{"compound": "Au7Cu2", "space_group": "P-31m, #162", "system": "Pt incorporated on the Au sublattice (next to 6 Au and 6 Cu), 1-in-21 replacement", "method": "HSE06", "remark": "doubtful", "substitutional energy [eV]": -0.31}
{"compound": "Rb2CaBr4", "space_group": "C2/m, #12", "system": "Se incorporated on the Br sublattice (next to 2 Ca), 1-in-20 replacement", "method": "HSE06", "remark": "doubtful: two programs disagree under PBEsol", "largest on-site spin moment [Bohr magnetons]": 0.724}
{"compound": "BaInSnH", "space_group": "P3m1, #156", "system": "Ge incorporated on the In sublattice, 1-in-9 replacement", "method": "HSE06", "theoretical maximum bandgap in the neighbourhood of the Fermi energy [eV]": 0.232, "theoretical ε(lowest unoccupied) − ε(highest occupied) [eV]": 0.000}
{"compound": "(100)-oriented CuInTe2 surface", "space_group": "Pmn21, #31", "system": "4.4 Å thick film", "method": "PET-OMat-S+D3(BJ) (machine-learned potential)", "specific surface energy [J m⁻²]": 0.43}
{"compound": "(110)-oriented GaNbO4 surface", "space_group": "Pnc2, #30", "system": "8.5 Å thick film", "method": "LAK", "ionization potential (IP) [eV]": 8.53}
{"compound": "(311)-oriented β-W surface", "system": "3.6 Å thick film", "method": "PBEsol", "specific surface energy [J m⁻²]": 3.65, "experiment": "W (Im-3m): mean surface energy 2.9 J/m²"}
{"compound": "Ta2Se9", "space_group": "P-1, #2", "method": "HSE06+D3(BJ)", "theoretical maximum bandgap in the neighbourhood of the Fermi energy [eV]": 1.295, "theoretical ε(lowest unoccupied) − ε(highest occupied) [eV]": 1.295}
{"compound": "Pb4O7Br", "space_group": "C2/m, #12", "system": "far configuration", "method": "PBEsol", "remark": "doubtful", "pair interaction energy (negative = attractive) [eV]": -0.408}
{"compound": "(11-20)-oriented BaMgAgGa surface", "space_group": "R3m, #160", "system": "9.4 Å thick film", "method": "LDA", "remark": "doubtful: it includes the strain energy of another functional's geometry", "specific surface energy [J m⁻²]": 0.84}
{"compound": "Mg3CuS2Te2", "space_group": "C2, #5", "method": "PBEsol", "formation energy from the elements [eV/atom]": -0.77}
{"compound": "TaNb4Cu4Si4", "space_group": "I4/m", "system": "neutral Nb vacancy, 26-atom cell", "method": "r2SCAN", "density of electronic states g(E) within roughly 0.4 eV on either side of the Fermi level [states/eV per atom]": 0.389}
{"compound": "(100)-oriented Ta2Nb4CN5 surface", "space_group": "C2/m, #12", "system": "11.3 Å thick film", "method": "r2SCAN", "specific surface energy [J m⁻²]": 2.60}
{"compound": "(010)-oriented Co2Pt2Cu surface", "space_group": "Imm2, #44", "system": "5.4 Å thick film", "method": "r2SCAN", "specific surface energy [J m⁻²]": 1.98}
{"compound": "rock-salt MnN", "space_group": "Fm-3m", "system": "Bi substituting for Mn, 1 in 16", "method": "PBEsol", "remark": "not the ground state", "density of electronic states g(E) within roughly 0.4 eV on either side of the Fermi level [states/eV per atom]": 0.605, "spin polarization near the Fermi level [%]": -3.60, "largest on-site spin moment [Bohr magnetons]": 2.617}
{"compound": "IrPt2B2", "space_group": "C2/m", "system": "(001) surface, 10.8 Å film", "method": "r2SCAN", "density of electronic states g(E) within roughly 0.2 eV on either side of the Fermi level [states/eV per atom]": 0.347}
{"compound": "(10-10)-oriented Nb2CrFe3 surface", "space_group": "P63/mmc, #194", "system": "4.2 Å thick film", "method": "PBEsol", "specific surface energy [J m⁻²]": 3.24}
{"compound": "Sc2TaC2", "space_group": "C2/c, #15", "method": "r²SCAN+D3(BJ)-ATM", "volume [Å3/atom]": 14.4}
{"compound": "V2Mn3Ru3", "space_group": "R3m, #160", "system": "neutral Mn vacancy (next to 1 Mn, 7 Ru and 6 V), calculated in a cell of 32 atoms", "method": "PBEsol", "remark": "doubtful", "density of electronic states g(E) within roughly 0.4 eV on either side of the Fermi level [states/eV per atom]": 0.888, "spin polarization near the Fermi level [%]": 48.63, "net spin magnetic moment per cell [Bohr magnetons]": 20.71, "largest on-site spin moment [Bohr magnetons]": 2.962}
{"compound": "Au3Al3Se5S", "space_group": "Cm, #8", "method": "PBEsol", "polycrystalline transverse sound velocity [km s⁻¹]": 1.770, "Debye temperature from elastic constants [K]": 211.9}
{"compound": "Sc3HfCu2", "space_group": "P4/mmm, #123", "system": "neutral Sc on the Hf site, pure-element reservoirs, 24-atom supercell", "method": "N12", "remark": "doubtful: it includes the strain energy of another functional's geometry", "energy of formation [eV]": -0.02}
{"compound": "Ca4Bi2O", "space_group": "I4/mmm, #139", "system": "N incorporated on the O sublattice, 1-in-5 replacement", "method": "SevenNet-0 (machine-learned potential)", "substitutional energy [eV]": 3.69}
{"compound": "Ra4Mg4Sb3PH4", "space_group": "P3m1, #156", "method": "HSE06", "hole effective mass (harmonic mean over directions) [m₀]": 0.480, "mixing enthalpy with respect to P3m1 RaMgPH and P3m1 RaMgSbH [meV atom⁻¹]": 5.221}
{"compound": "La2Pd4AgSi3", "space_group": "P-4m2, #115", "method": "r2SCAN", "unit-cell edge length a [angstrom]": 4.340, "cell length c [angstrom]": 10.10}
{"compound": "NaO2Cl", "space_group": "C2/c", "system": "(100) surface, 8.7 Å film", "method": "HSE06", "theoretical minimum direct band gap [eV]": 4.636}
{"compound": "CuAl2-type Ta2Ni", "method": "r2SCAN", "volume [Å3/atom]": 15.5, "experiment": "volume 15.69 Å³/atom (diffraction)"}
{"compound": "Cr", "space_group": "Im-3m", "system": "(311) surface, 11.5 Å film", "method": "r²SCAN+rVV10", "density of electronic states g(E) within roughly 0.2 eV on either side of the Fermi level [states/eV per atom]": 0.706}
{"compound": "VPt2S4Te2", "space_group": "C2/m, #12", "method": "rVV10", "formation energy from the elements [eV/atom]": -0.41}
{"compound": "(001)-oriented Sc3Se2S surface", "space_group": "Immm, #71", "system": "17.1 Å thick film", "method": "HISS", "remark": "doubtful: it includes the strain energy of another functional's geometry", "specific surface energy [J m⁻²]": 0.69}
{"compound": "(110)-oriented KBaHgSb surface", "space_group": "F-43m, #216", "system": "14.4 Å thick film", "method": "PET-OMat-S (machine-learned potential)", "specific surface energy [J m⁻²]": 0.29}
{"compound": "MgCdZn4O6", "space_group": "Pm", "system": "neutral O vacancy (site 5 of 6), 24-atom cell, from the pure elements", "method": "PBEsol", "energy of formation [eV]": 4.31}
{"compound": "Co2NiAl3", "space_group": "P4/mmm", "system": "(101) surface, 10.7 Å film", "method": "r²SCAN+rVV10", "specific surface energy [J m⁻²]": 3.02}
{"compound": "(11-20)-oriented NaGeP surface", "space_group": "P63mc, #186", "system": "10.9 Å thick film", "method": "LDA", "remark": "doubtful: it includes the strain energy of another functional's geometry", "specific surface energy [J m⁻²]": 0.85}